Simulation summary

| formula | space group | theory | formation energy [eV/atom] | experimental value |
|---|---|---|---|---|
| Cu2GeSe3 | Cmc21 | HSE06 | -0.35 | Cu2GeSe3 (Cc): formation enthalpy = -170 kJ/mol (at 298 K, by electromotive force measurements) |